DFT results

Calculations on ZrTi2NiSi4 in Pm with PBE yield an a of 5.130 angstrom, a unit-cell parameter b of 3.710 angstrom, a lattice parameter c of 6.335 angstrom, a density of 4.962 g/cm³, a ⟨d$_{NN}$⟩ of 2.470 angstrom and an angle between the a and c axes of the conventional cell of 96.50 deg.
Calculations on Mg5In in P-62m (+0.75% uniaxial strain along [0001]) with PET-MAD-S 1.6 (machine-learned potential) yield an average volume per atom of 22.6 Å3/atom.
Calculations on AlB2-type scandium diboride with r2SCAN yield a D(E) averaged from about 0.2 eV below to about 0.2 eV above E$_{F}$ of 0.281 states/eV per atom, a ⟨v$_{F}$⟩ of 6.319 10⁵ m/s, a G$_{H}$ of 202.6 GPa, a Young's modulus (Voigt–Reuss–Hill average) of 452.0 GPa, a C$_{11}$ of 510.6 GPa and a C$_{12}$ of 46.98 GPa. When ScB2 (P6/mmm) is measured, the Young's modulus is 480 GPa (experiment quoted from Levchenko et al.).
With PBEsol, we obtain for GeSi2O6 in C222 (+1.6% biaxial strain in the (010) plane) an a of 5.255 angstrom, a unit-cell parameter b of 8.896 angstrom, a lattice parameter c of 5.786 angstrom, a density of 2.760 g/cm³, a ⟨d$_{NN}$⟩ of 1.646 angstrom and a shortest Si nearest-neighbour distance of 1.632 angstrom.
Calculations on a two-dimensional structure of NiFeO$_{4}$ with PBEsol yield a net magnetization of 0.33 μ_B/atom.
With LDA, we obtain for AlGa$_{3}$ in P4/mmm a D(E) averaged from about 0.2 eV below to about 0.2 eV above E$_{F}$ of 0.372 states/eV per atom.
Calculations on Hf3Ni2Si3 in Cmcm (-1% biaxial strain in the (001) plane) with PBEsol yield a maximum distance from Ni to its first-shell neighbors of 2.363 angstrom and a (001) out-of-plane strain of 0.693 %.
With PET-OMAD-S (machine-learned potential), we obtain for Al$_{2}$Sc$_{2}$InYN$_{6}$ in C2 an average volume per atom of 11.1 Å3/atom.
Calculations on AlTaO$_{4}$ (aluminium tantalate) in Cmmm ([100], [001] shear strain component = +3.6%) with PBE (remark: without LO-TO splitting) yield a maximum zone-center phonon frequency (no LO-TO splitting) of 822 1/cm.
Calculations on CuZr$_{3}$ in Pm$\bar{3}$m (-1% [111] uniaxial strain) with PET-OMat-S (machine-learned potential) yield an average volume per atom of 20.0 Å3/atom.
With PBE, we obtain for Ti2N2O in Cmc21 an average volume per atom of 16.7 Å3/atom.
With EAM (force field), we obtain for Co$_{2}$Ta in Fd$\bar{3}$m (+1% biaxial strain parallel to (111), zero out-of-plane strain) an E(ε) − E(0) of 3.471 meV atom⁻¹ and an average in-plane stress (tensile positive) of 4.171 GPa.